Simulation summary

Compound; Space group; System; Functional; Result; observed
KBiO2; C2/c; -; r2SCAN+rVV10; theoretical minimum vertical gap between the valence and conduction bands 2.03 eV; -
Lu2Ta3N4; P63/mmc; -; a learned potential, harmonic, on a structure that the potential relaxed and DFT didn't; "lowest zone-center optical phonon frequency (MLIP, imaginary shown as negative) 33 cm^-1; ω_max(Γ) (MLIP, no LO-TO splitting) 661 cm^-1; lowest cell-doubling zone-boundary phonon frequency (MLIP, imaginary modes shown as negative) 20 cm^-1; most negative phonon frequency (MLIP, 0 if no imaginary modes) 0 cm^-1; MLIP maximum phonon frequency 661 cm^-1; ⟨ωph⟩ (ML potential) 329 cm^-1"; -
GaInS2Se; Cmc21; -; TASK; theoretical min. direct gap minus Eg (TASK mGGA) 0.14 eV; -
F3OV; R-3; -; DFT (r2SCAN); V/N 15.3 Å^3/atom; F3OV (P21/c): volume 13.02 Å³/atom (183 K, diffraction)
hexagonal Y2O2S; P-3m1; -; hybrid DFT (HSE06); V/N 16.3 Å^3/atom; -
GaHf2O8Ta; I-42m; -; DFT (PBEsol); V/N 10.5 Å^3/atom; -
AlClIInTe2; P3m1; -; r2SCAN+rVV10; "crystallographic density Dx 4.38 g cm⁻³; formation energy ΔEcp relative to the most competing phases 45 meV/atom; crystal binding energy relative to isolated atoms 3.15 eV atom⁻¹"; -
ZnAl3ZrN5; R3m; gap: HSE06, wavelength: 589, thickness: 500; an independent-particle absorption spectrum (r2SCAN, shifted to HSE06's gap); "theoretical absorption onset offset E_onset − Eg 0.74 eV; real refractive index (589 nm) 2.40; birefringence at a wavelength of 589 nm 0.038"; -
Bi2CaTe4; R-3m; -; r2SCANh; theoretical energy band gap 1.65 eV; -
Ga6HfZr; I4mm; spin-orbit: if heavy; the Boltzmann equation for a metal (r2SCAN, scaled by Ziman's formula, with PBEsol's spin-orbit correction); phonon-limited resistivity at 77 K from the Ziman formula (r2SCAN, including any spin-orbit correction) 2.27 μΩ cm; -
MgNNa3; P4/nmm; -; DFT (r2SCAN); magnetization M 0.00 μB/atom; -
NiPtS2; P42/m; (121) facet, spin-paired calculation; DFT (r2SCAN); surface energy γ 0.90 J m-2; -
Cl3Er; C2/m; -; DFT (r2SCAN); "crystallographic density Dx 3.88 g cm⁻³; formation energy ΔEcp relative to the most competing phases 8 meV/atom"; Cl3Er (monoclinic, C2/m): density 3.77 g/cm³ (298 K, X-ray density)
Ga3InN4; Cm; -; DFT (r2SCAN); "crystallographic density Dx 6.37 g cm⁻³; formation energy ΔEcp relative to the most competing phases 55 meV/atom; crystal binding energy relative to isolated atoms 4.22 eV atom⁻¹"; -
C3HgSi3; Pm-3n; temperature: 300, mass of: Hg, mass: 50.0; Boltzmann equation in r2SCAN, with Hg's mass set to 50; "relative coherence contribution to the lattice thermal conductivity at 300 K (BTE, r2SCAN, one element's mass changed) 1.00 %; r2SCAN BTE 4ph share of heat-carrying phonon scattering at T = 300 K with mass substitution on one element 3.0 %; mean free path above which phonons carry half of the heat at 300 K (Boltzmann transport equation, r²SCAN, altered mass for one element) 342.7 nm; r2SCAN phonon thermal conductivity in the a direction at 300 K from Boltzmann transport theory with one element's mass artificially altered 77.30 W/mK; κL along b at 300 K (r2SCAN, phonon BTE, modified mass for one element) 77.30 W/mK; c-axis lattice thermal conductivity at 300 K from the Boltzmann transport equation in r2SCAN with the atomic mass of one element altered 77.30 W/mK"; -
cassiterite (O2Sn); -; -; DFT (r2SCAN); "pressure derivative of the average refractive index (dn/dP) -4.94 10⁻³ per GPa; highest photoelastic stress coefficient 6.51 per TPa; max. AOFM for longitudinal acoustic waves 3.68 10⁻¹⁵ s³/kg; maximum Brillouin figure of merit n⁷p²/(ρv) 312.4 10⁻⁹ m² s/kg"; -
beta-O3Te; -; wavelength: 193; HSE06 with independent particles, at long wavelengths; "static refractive index (HSE06, independent-particle approximation) 1.98; HSE06 independent-particle birefringence in the long-wavelength limit 0.012"; -
AlB2-type ZrB2; P6/mmm; -; DFT (r2SCAN); "modulus of rigidity (G) 238 GPa; Young's modulus 538 GPa"; shear modulus 220 GPa (ceramic), Young's modulus 503 GPa (hexagonal)
LiNbRhIn; F-43m; -; DFT (r2SCAN); enthalpy of formation -0.45 eV atom⁻¹; -
SrMg2P2; P-3m1; -; hybrid DFT (HSE06); V/N 23.1 Å^3/atom; -
AlGa4KP6Sn; P3m1; temperature: 300; hybrid DFT (HSE06); phonon thermal conductivity along c at 300 K from Boltzmann transport calculations with the HSE06 hybrid functional 2.28 W/mK; -
Ru2ZnAs2; P-4c2; -; hybrid DFT (HSE06); enthalpy of formation -0.36 eV atom⁻¹; -
Si4N5; C2/m; -; hybrid DFT (HSE06); theoretical minimum vertical gap between the valence and conduction bands 4.73 eV; -
Ca3GeMg6Si3Sn; P4mm; -; DFT (r2SCAN); "crystallographic density Dx 2.78 g cm⁻³; formation energy ΔEcp relative to the most competing phases 30 meV/atom; crystal binding energy relative to isolated atoms 3.12 eV atom⁻¹; Fermi-level density of states 0.15 per eV per atom"; -
Ga6LiSi; Cmc21; (010) facet; r2SCAN+rVV10; surface energy γ 0.87 J m-2; -
Nb6C5H; C2/m; -; linear response in r2SCAN; electron-phonon coupling strength 0.74; -
Au2Bi2CaCu4MgPd2; Cm; -; DFT (r2SCAN); theoretical energy band gap 0.00 eV; -
AlAuMg2O4; P2/m; -; DFT (r2SCAN); theoretical Kane energy EP of the lowest direct interband transition 0.00 eV; -
BaBe4Si4Sr3; P-3m1; -; DFT (r2SCAN); "modulus of rigidity (G) 47 GPa; Young's modulus 110 GPa"; -
Al2O3; R-3; -; DFT (r2SCAN); V/N 8.8 Å^3/atom; Al2O3 (R-3c): volume 8.47 Å³/atom (diffraction)
Au10Ga2Al33N35; P3m1; -; DFT (r2SCAN); 555 nm reflectivity contrast between light polarizations 3 points; -
Ge5O20Si2Sn3; P2; -; DFT (r2SCAN); enthalpy of formation -2.00 eV atom⁻¹; -